Calculated properties

Our DFT code (PBEsol) gives Si: the Si(001) surface with 2 F and 1 O added, structure 8afe67 an energy relative to the starting structure of -3.72 eV.
r2SCAN gives orthorhombic Al2Ga4La3Sr (No. 59) a volume per atom of 27 Å³/atom.
r²SCAN+rVV10 predicts that a (101) slab of tetragonal RuLaGe3 (No. 107) has a specific surface energy of 1.5 J m⁻².
r2SCAN predicts that cubic ZnCu2Cl4 (No. 227) has a density ρ of 4.10 g cm⁻³ and a cohesive energy (E_coh) of 2.90 eV/atom.
VASP and PySCF (embedded CASSCF) predicts that Cr³⁺-doped Cs2KScF6 at 8 GPa has a ²E level of 2.443 eV, a ⁴T_2 vertical excitation energy of 1.910 eV, a Stokes shift of the ⁴T_2 band of 0.298 eV and an emission energy E_em of 1.613 eV.
VASP (PBEsol) predicts that carbon-doped GaP with a dopant concentration of 10^17.75 cm⁻³, annealed at 500 °C after growth at 1000 °C, an anion share of 0 and a hydrogen pressure of 10^−2 bar (remark: in holes, at the solubility limit) has a log10 of the doping limit in cm⁻³ of 16.60.
PBE predicts that epsilon-dititanium nitride (compare: elements) has an E_g (PBE) of 0.00 eV.
r2SCAN gives a (112) slab of orthorhombic dinickel silicide (ISPIN = 1) a WF of 4.8 eV. Experimentally, Ni2Si (Pnma) has a work function of 4.9 eV.
PBEsol predicts that orthorhombic IrRuP (No. 62) has a magnetization M of 0.0 Bohr magnetons per atom.
r²SCAN+rVV10 predicts that Si(NH2)N (Pca21) has a calculated energy gap of 4.9 eV.
r²SCAN+rVV10 predicts that monoclinic Ag3TlTe2 (No. 12) has a density ρ of 8.24 g cm⁻³, a signed distance to the hull of all other phases (positive above) of 3 meV/atom and a cohesive energy (E_coh) of 2.97 eV/atom.
r2SCAN predicts that hexagonal Al3ScC3 (No. 194) has a volume per atom of 12 Å³/atom. In experiments on it, the volume is 11.68 Å³/atom (diffraction).
HSE06 predicts that the point defect P_S in monoclinic Cu2Si2S5 (No. 5) has a depth of the defect donor level from the conduction band edge (HSE06 hybrid functional) of 3.00 eV.
r2SCAN gives trigonal Mo2ScRbO8 (No. 164) a volume per atom of 18 Å³/atom.
r2SCAN predicts that a (210) slab of cubic AuPdRa2 (No. 225) has a WF of 2.1 eV.
VASP (PBEsol with hybrid band edges) gives AlN alloyed with 3% GaN, co-doped with 10^15.8 cm⁻³ Mg and 10^19 cm⁻³ In and grown at 1100 °C with an anion share of 1 an E_A − E_V of 1.20 eV.
r²SCAN+rVV10 predicts that B2 TiRu (Pm-3m) has a density ρ of 8.65 g cm⁻³, a signed distance to the hull of all other phases (positive above) of -287 meV/atom, a cohesive energy (E_coh) of 6.64 eV/atom and a density of states at the Fermi energy of 0.22 per eV per atom.
HSE06 gives RaPTe3 (P21/c) a calculated energy gap of 1.7 eV.
r2SCAN predicts that orthorhombic ordered Na2W0.625Mo0.375O4 (No. 35) has a magnetization M of 0.0 Bohr magnetons per atom.
VASP (HSE06) gives the Si(111) surface with 2/3 ML Cl and 1/3 ML CN an ionisation potential of 7.32 eV and an E_ea of 6.15 eV.
HSE06, with the vacuum from r²SCAN+rVV10 predicts that a (001) slab of tetragonal Bi2YO4I (No. 123) (against: water) has an IP (HSE06) of 7.12 eV and an electron affinity (EA) from the HSE06 hybrid functional of 4.76 eV.
Our DFT code (r²SCAN) gives WSe2 with Nb impurities at 10^19.5 cm⁻³, grown at 1100 °C under conditions corresponding to 0.8 on a scale from anion-poor (0) to anion-rich (1) a log₁₀(p/cm⁻³) of 19.27, an E_A − E_V of 0.0823 eV and a supersaturation (μ − μ_sat) of -0.872 eV.
VASP (PBEsol with hybrid band edges) gives 4H-SiC, doped with 10^20.4 cm⁻³ Al, grown at 1750 °C with anion share 0.8 (remark: in holes, at the solubility limit) a log10 of the doping limit in cm⁻³ of 17.16.
r²SCAN+rVV10 gives cubic Ir3AcB (No. 221) a formation energy per atom of -0.4 eV/atom.